First-principles data

## HgZnCl4, free-standing 2D crystal, +3% in-plane uniaxial strain perpendicular to the shortest lattice vector
DFT (PBE) results
a: 3.730 Å
unit cell dimension b: 6.748 Å
mean nearest-neighbour (NN) spacing: 2.549 Å
height difference Δz between the highest and lowest atoms: 2.869 Å
minimum distance from Zn to its nearest neighbors: 2.516 Å
longest Zn bond length in the first coordination shell: 2.530 Å

## CaMn2O3 (P21/m)
PBE+U results
a: 3.174 Å
unit cell dimension b: 9.287 Å
unit-cell parameter c: 5.916 Å
β (conventional cell): 90.60 degrees

## anti-CdI2-type tantalum hemicarbide, +1% equibiaxial strain in (0001)
DFT (PBEsol) results
a: 3.129 Å
unit-cell parameter c: 4.897 Å
density: 14.96 g/cm³
mean nearest-neighbour (NN) spacing: 2.189 Å
minimum distance from C to its nearest neighbors: 2.189 Å
longest C bond length in the first coordination shell: 2.189 Å
experiment: unstrained Ta2C (P-3m1): a = 3.103, c = 4.938 Å (experimental value quoted from Bowman), density = 15 g/cm³

## LaCu2 (P6/mmm)
DFT (PBEsol) results
a: 4.279 Å
unit-cell parameter c: 3.741 Å
density: 7.445 g/cm³
mean nearest-neighbour (NN) spacing: 2.680 Å
minimum distance from La to its nearest neighbors: 3.099 Å
longest La bond length in the first coordination shell: 3.099 Å
experiment: a = 4.345, c = 3.819 Å (diffraction)

## GaAlSb2 (R3m)
DFT (PBE) results
a: 4.401 Å
unit-cell parameter c: 21.53 Å
density: 4.693 g/cm³
mean nearest-neighbour (NN) spacing: 2.693 Å

## Sc2O3 (scandium oxide) (R-3c), under an applied pressure of 4 GPa
DFT (PBEsol) results
a: 5.294 Å
unit-cell parameter c: 14.01 Å
density: 4.041 g/cm³
mean nearest-neighbour (NN) spacing: 2.046 Å
minimum distance from Sc to its nearest neighbors: 2.046 Å
longest Sc bond length in the first coordination shell: 2.173 Å
experiment: Sc2O3 (Ia-3) at ambient pressure: density = 3.86 g/cm³ (calculated theoretical (pore-free) density)

## Ta2Nb2CN3 (C2/m)
DFT (PBEsol) results
a: 12.11 Å
unit cell dimension b: 2.983 Å
unit-cell parameter c: 5.163 Å
density: 11.84 g/cm³
mean nearest-neighbour (NN) spacing: 2.192 Å
β (conventional cell): 115.2 degrees

## CdZnTe2 (R3m), -1% biaxial strain in the (0001) plane
DFT (PBE) results
a: 4.471 Å
unit-cell parameter c: 22.42 Å
density: 5.556 g/cm³
mean nearest-neighbour (NN) spacing: 2.717 Å
minimum distance from Zn to its nearest neighbors: 2.672 Å
longest Zn bond length in the first coordination shell: 2.715 Å

## Zr3GeO8 (I-42m), uniaxial [110] strain of +2%
DFT (PBE) results
a: 5.071 Å
unit-cell parameter c: 10.54 Å
density: 5.816 g/cm³
mean nearest-neighbour (NN) spacing: 1.962 Å
minimum distance from O to its nearest neighbors: 1.793 Å
longest O bond length in the first coordination shell: 2.201 Å
experiment: unstrained Zr3GeO8 (I-42m): a = 5.005, c = 10.55 Å (neutron diffraction)

## LiNiO6Cl (P312), +2% equibiaxial strain in (11-20)
DFT (PBE) results
a: 4.745 Å
unit-cell parameter c: 4.819 Å
density: 3.533 g/cm³
mean nearest-neighbour (NN) spacing: 1.768 Å
minimum distance from Li to its nearest neighbors: 2.197 Å
longest Li bond length in the first coordination shell: 2.328 Å

## Fe3Pt2Ni5 (C2/m), +4.5% equibiaxial strain in (001)
DFT (PBE) results
a: 8.918 Å
unit cell dimension b: 2.752 Å
unit-cell parameter c: 10.38 Å
density: 11.20 g/cm³
mean nearest-neighbour (NN) spacing: 2.507 Å
minimum distance from Fe to its nearest neighbors: 2.404 Å

## SrPbRu2O6 (Amm2), +0.8% equibiaxial strain in (001)
DFT (PBEsol) results
a: 7.457 Å
unit cell dimension b: 3.243 Å
unit-cell parameter c: 9.996 Å
density: 8.147 g/cm³
mean nearest-neighbour (NN) spacing: 2.094 Å
minimum distance from Ru to its nearest neighbors: 1.939 Å

## In3GaSe3S (P3m1), +2.4% equibiaxial strain in (0001)
PBE+D3(BJ) results
a: 4.013 Å
unit-cell parameter c: 16.16 Å
density: 5.034 g/cm³
mean nearest-neighbour (NN) spacing: 2.603 Å
minimum distance from In to its nearest neighbors: 2.566 Å
longest In bond length in the first coordination shell: 2.797 Å

## Ba2NdSbO6 (R-3)
DFT (PBEsol) results
a: 6.054 Å
unit-cell parameter c: 14.69 Å
density: 6.802 g/cm³
mean nearest-neighbour (NN) spacing: 2.191 Å
minimum distance from Ba to its nearest neighbors: 2.788 Å
longest Ba bond length in the first coordination shell: 3.274 Å

## HfWO4 (Pc), -1.6% equibiaxial strain in (010)
DFT (PBE) results
a: 4.982 Å
unit cell dimension b: 5.147 Å
unit-cell parameter c: 5.246 Å
density: 10.77 g/cm³
mean nearest-neighbour (NN) spacing: 2.052 Å
minimum distance from Hf to its nearest neighbors: 2.053 Å

## Li2CdPb (Fm-3m)
DFT (PBEsol) results
a: 6.736 Å
density: 7.249 g/cm³
mean nearest-neighbour (NN) spacing: 2.917 Å
experiment: a = 6.69 Å (diffraction)

## TiMoAl4 (Amm2), +1% equibiaxial strain in (010)
DFT (PBEsol) results
a: 3.992 Å
unit cell dimension b: 3.807 Å
unit-cell parameter c: 12.12 Å
density: 4.540 g/cm³
mean nearest-neighbour (NN) spacing: 2.668 Å
minimum distance from Al to its nearest neighbors: 2.649 Å

## GdAl3BC2 (P63mc)
PBE+U results
a: 3.502 Å
unit-cell parameter c: 17.84 Å

## PdNiGeSi (Pmn21), +4.5% equibiaxial strain in (001)
DFT (PBE) results
a: 3.633 Å
unit cell dimension b: 5.785 Å
unit-cell parameter c: 5.724 Å
density: 7.340 g/cm³
mean nearest-neighbour (NN) spacing: 2.410 Å
minimum distance from Pd to its nearest neighbors: 2.371 Å

## Ni4GeSi3 (R3)
DFT (PBE) results
a: 6.434 Å
unit-cell parameter c: 8.014 Å
density: 6.790 g/cm³
mean nearest-neighbour (NN) spacing: 2.384 Å
minimum distance from Ni to its nearest neighbors: 2.363 Å
longest Ni bond length in the first coordination shell: 2.889 Å

## Gd3CuSnS7 (P63)
PBE+U results
a: 9.873 Å
unit-cell parameter c: 6.288 Å
experiment: a = 9.809 Å (hexagonal)

## Zn3S2Te (I-4m2), -4.5% equibiaxial strain in (001)
DFT (PBE) results
a: 3.855 Å
unit-cell parameter c: 17.82 Å
density: 4.863 g/cm³
mean nearest-neighbour (NN) spacing: 2.398 Å
minimum distance from Zn to its nearest neighbors: 2.360 Å
longest Zn bond length in the first coordination shell: 2.592 Å

## MgZnO2 (P3m1)
DFT (PBE) results
a: 3.295 Å
unit-cell parameter c: 15.65 Å
density: 4.119 g/cm³
mean nearest-neighbour (NN) spacing: 1.995 Å
minimum distance from Zn to its nearest neighbors: 1.998 Å
longest Zn bond length in the first coordination shell: 2.019 Å

## Ti4AlN3 (P63/mmc), +2% biaxial strain in the (0001) plane
DFT (PBEsol) results
a: 3.023 Å
unit-cell parameter c: 22.98 Å
density: 4.754 g/cm³
mean nearest-neighbour (NN) spacing: 2.181 Å
minimum distance from Ti to its nearest neighbors: 2.066 Å
longest Ti bond length in the first coordination shell: 2.136 Å
experiment: unstrained Ti4AlN3 (413 MAX phase, P63/mmc): density = 4.7 g/cm³; unstrained Ti4AlN3 (P63/mmc): a = 2.99, c = 23.37 Å